Computed values

Ba2ZnIn3 (space group Cm), on the lattice of Ba2MgIn3
functional: r2SCAN
electron-phonon coupling constant λ: 0.482
electrons' mean free path at 300 K: 4.601 nm

monoclinic As2Se3 (space group P21/c), +2.25% biaxial strain in the (010) plane
functional: r2SCAN+D3(BJ)
remark: without LO-TO splitting
top optical phonon: 282 cm⁻¹

Ni3Sb (space group I4/mmm)
functional: LDA
calculated band gap: 0.00 eV

Ni7Al (space group I4/mmm)
functional: SCAN
remark: doubtful: it includes the strain energy of another functional's geometry
energy of formation: -0.23 eV per atom

Mg2CdTeSe2 (space group Cc)
functional: r2SCAN
mean electron mass: 0.19 electron masses

TaAu (space group Cmme)
functional: PBEsol
bulk modulus: 199 GPa

In2P2S2Te5Se (space group P1)
functional: SCAN+rVV10
remark: doubtful: it includes the strain energy of another functional's geometry
energy of mixing from InPSSe3 and InPSTe3 in the P1 structure: 7.746 meV/atom

LiMgTlO3 (space group Imm2)
functional: PBEsol
shear modulus (Hill average): 47.12 GPa
Young's modulus (Hill average): 122.9 GPa
Poisson's ratio (Hill average): 0.304
longitudinal speed of sound in a polycrystal: 4.866 km/s
transverse speed of sound in a polycrystal: 2.580 km/s

AgCu2AuSn2 (space group I4mm), +3.6% shear strain between [110] and [001]
functional: PET-OMat-S (machine-learned potential)
energy relative to the unstrained cell: 1.754 meV/atom
shear stress: 0.718 GPa

LiFeCl4 (space group I-4)
functional: r2SCAN
hole mass (harmonic mean over directions): 1.832 m_e
largest spin moment on one atom: 3.897 μB

1T-VTe2 (space group P-3m1), -4.5% biaxial strain in the (0001) plane
functional: rVV10
remark: without LO-TO splitting
top optical phonon: 279 cm⁻¹

Ca2CrSbO6 (space group C2/m)
functional: PBEsol
lowest optical phonon at the zone centre (negative if imaginary): 95.59 cm⁻¹

wurtzite CdTe (space group P63mc), -0.5% uniaxial strain along [0001]
functional: LDA
remark: without LO-TO splitting
top optical phonon: 155 cm⁻¹
observed: unstrained CdTe (F-43m): highest zone-centre phonon 141 cm⁻¹ (Raman scattering)

ZrV3C4 (space group Pm-3m), on the lattice of ZrTa3C4
functional: r2SCAN
density of states within about 0.2 eV of the Fermi level: 0.678 states/eV per atom

Hf2GaN (space group R-3m)
functional: r2SCAN
density of states within about 0.2 eV of the Fermi level: 0.344 states/eV per atom
mean Fermi velocity: 5.585 10⁵ m/s
Drude plasma energy (mean over directions): 4.686 eV
Drude plasma energy (in the basal plane): 4.829 eV
Drude plasma energy (along c): 4.384 eV
resistivity times mean free path, ρλ (mean over directions): 15.32 10⁻¹⁶ Ω m²

Sn4SSe2Te (space group P2/m)
functional: r2SCAN
mean distance from the Sn site to its 6 nearest neighbours: 3.032 Å

LaTiPt2Ge2 (space group P-3m1)
functional: PBEsol
bulk modulus: 134 GPa

InTi2C (space group R3m)
functional: rev-vdW-DF2
density of states within about 0.2 eV of the Fermi level: 0.335 states/eV per atom
mean Fermi velocity: 4.152 10⁵ m/s

Ca4Au2AsP (space group P2/m)
functional: PET-OMat-S (machine-learned potential)
volume: 27.9 Å³ per atom

Sn2HfGeAs4 (space group Cm)
functional: WC
calculated smallest direct gap: 0.662 eV

TaWSi2C4 (space group P3m1)
functional: PET-OMAD-S (machine-learned potential)
remark: without LO-TO splitting
top optical phonon: 782 cm⁻¹

VPtSi (space group Pnma)
functional: LDA
remark: not the ground state; doubtful
energy of formation: -0.65 eV per atom

In4Ga3AlP8 (space group P-4m2)
functional: GW (G₀W₀@HSE06)
calculated smallest direct gap: 2.166 eV

Sn5C4Ge (space group I-4m2)
functional: HSE06
volume: 18.0 Å³ per atom